Computed values

formula  symmetry  system  measured  functional  remark  result
Hf2ZrIn3  Cmmm  -  -  r2SCAN  without LO-TO splitting  highest-frequency Γ mode without LO–TO splitting 196 cm^-1
CS2  Cmce  at 6 GPa  -  LDA  -  volume per atom 16.6 Å3/atom
rhombohedral KNbO3  R3m  -  -  HSE06  -  highest Gamma-point phonon wavenumber of the calculated cell 923.3 cm^-1
Cs2RbAlF6  Fm-3m  -  -  evGW0@r²SCAN  -  calculated smallest valence-to-conduction band gap at the same k-point 11.01 eV
BaCaMgTe3  Cmcm  -  -  PBEsol  -  average electron effective mass 0.41 m_0
palmierite-type strontium orthovanadate  -  (10-10) in-plane biaxial strain of +3%, no out-of-plane cell relaxation  unstrained Sr3V2O8 (R-3m): optical gap 3.75 eV (powder, diffuse reflectance edge)  r²SCAN-L  -  calculated smallest valence-to-conduction band gap at the same k-point 3.849 eV
Ru4Al3Ga  Im-3m  -  -  r2SCAN  -  formation energy -0.63 eV/atom
MgZn2Te3  C222_1  -  -  r2SCAN  without LO-TO splitting  highest-frequency Γ mode without LO–TO splitting 268 cm^-1